DFT results

crystal, space group, system, functional, atomic volume [Å^3/atom], experimental value
rutile titanium dioxide, -, -, PET-OMAD-S (machine-learned potential), 10.3, volume 10.41 Å³/atom (diffraction)
CdLiRbS2, I-4m2, -, rMS-RPBEl, 26.3, -
Hf2VC, P63/mmc, -, PBEsol, 15.5, -
MgCd4S4Se, R3m, -, r²SCAN+D3(BJ), 25.1, -
TiNbC2, P4/mmm, -, r2SCAN, 10.7, -
TaMo6, R-3m, -, r²SCAN+D3(BJ), 15.7, -
SnPb4S3Te2, Imm2, -, PET-OMat-S (machine-learned potential), 30.2, -
PuCs2Br6, P-3m1, -, HISS, 38.6, -
SrBa2NP, P4/mmm, -, HSE06, 29.3, -
Zr3Cu, P4/mmm, -, PET-OMat-S (machine-learned potential), 20.3, -
Si6CSn4Ge, P1, -, HSE06, 22.3, -
palladium diphosphide, C2/c, -, MACE-MPA-0 (machine-learned potential), 17.1, -
Sn4AgCo, P4/mmm, -, HSE03, 22.5, -
SrZn4Si3, P4/mmm, -, optB88-vdW, 18.6, -
Ag5BrI4, I4/mmm, -, r2SCAN, 27.9, -
epsilon-tantalum nitride, P-62m, (0001) in-plane biaxial strain of +0.8%, PBEsol, 11.3, unstrained TaN (P-62m): volume 11.34 Å³/atom (diffraction)